Computed values

orthorhombic Nd2PtGe3 (Pmm2) was studied in r2SCAN, where its bulk elastic modulus equals 94 GPa.

trigonal RaGe4O9 (P321) was studied in r2SCAN, where its bulk elastic modulus equals 98 GPa.

Within r2SCAN, hexagonal La7Ge3 (P63mc) is found to have a bulk elastic modulus of 42 GPa.

AlTaO4 (Pbcn) was studied in r2SCAN, where its bulk elastic modulus equals 262 GPa.

tetragonal LuTi2Ga4 (I4/mmm) was studied in r2SCAN, where its bulk elastic modulus equals 106 GPa.

tetragonal Ti2Ag (I4/mmm) was studied in r2SCAN, where its bulk elastic modulus equals 121 GPa.

Within r²SCAN+rVV10, orthorhombic Li2CdSnSe4 (Pna21) is found to have a bulk elastic modulus of 34 GPa.

Within r²SCAN+rVV10, rhombohedral GaVF6 (R-3) is found to have a bulk elastic modulus of 46 GPa.

trigonal Sb3TeSe2 (P-3m1) was studied in r²SCAN+D4, where its bulk elastic modulus equals 32 GPa.

Within r²SCAN+U, tetragonal CuGa2O4 (copper(II) gallate) (I41/amd) is found to have a bulk elastic modulus of 188 GPa.

Sc3GaO6 (P1) was studied in r2SCAN, where its bulk elastic modulus equals 187 GPa.

tetragonal Ca5Ni2Sb (I4/mcm) was studied in PBEsol, where its bulk elastic modulus equals 39 GPa.

Within r²SCAN+rVV10, monoclinic Na2Cd(SO4)2 (sodium cadmium sulfate) (C2/c) is found to have a bulk elastic modulus of 54 GPa.

trigonal ScMgB (P-3m1) was studied in r²SCAN+rVV10, where its bulk elastic modulus equals 78 GPa.

Within r2SCAN, tetragonal CuZnS2 (I-42d) is found to have a bulk elastic modulus of 83 GPa.

Within r2SCAN, orthorhombic PdIn6Sn2 (Amm2) is found to have a bulk elastic modulus of 53 GPa.

Within r2SCAN, monoclinic AlF3 (aluminium trifluoride) (C2/m) is found to have a bulk elastic modulus of 35 GPa. In experiments on AlF3 (R-3c), the bulk modulus is 53.06 GPa (powder, 295 K, diamond-anvil X-ray diffraction).

Ruddlesden-Popper BaLa2Fe2O7 was studied in r2SCAN, where its bulk elastic modulus equals 159 GPa.

Within r2SCAN, cubic La12MgNi6 (Im-3) is found to have a bulk elastic modulus of 37 GPa.

hexagonal Ta4Co3 (P6/mmm) (ISPIN = 1) was studied in r2SCAN, where its bulk elastic modulus equals 241 GPa.

Within r2SCAN, La2Ni (Pnma) is found to have a bulk elastic modulus of 40 GPa.

Within r2SCAN, tetragonal Rh2CdGe (P4/mmm) is found to have a bulk elastic modulus of 169 GPa.

Ca3MgO (Pm-3m) was studied in r2SCAN, where its bulk elastic modulus equals 44 GPa.

Within r2SCAN, trigonal V2C (vanadium hemicarbide) (P-3m1) is found to have a bulk elastic modulus of 237 GPa.

tetragonal RuPt8 (I4/mmm) was studied in r2SCAN, where its bulk elastic modulus equals 258 GPa.

Within r2SCAN, orthorhombic Pr2WN4 (Fddd) is found to have a bulk elastic modulus of 126 GPa.

Within r²SCAN+rVV10, orthorhombic TiGe (Cmcm) is found to have a bulk elastic modulus of 138 GPa.

Bi12GeO20 (I23) was studied in r2SCAN, where its bulk elastic modulus equals 62 GPa. When it is measured, the bulk modulus is 63.3 GPa.

Within r2SCAN, orthorhombic CaPb3Se4 (Cmmm) is found to have a bulk elastic modulus of 52 GPa.

orthorhombic ordered ZrGe0.5Si1.5 (C2221) was studied in r2SCAN, where its bulk elastic modulus equals 130 GPa.

Within r2SCAN, monoclinic K4As2Se5 (P21/c) is found to have a bulk elastic modulus of 17 GPa.

Ti7MoN8 (Fm-3m) was studied in r2SCAN, where its bulk elastic modulus equals 305 GPa.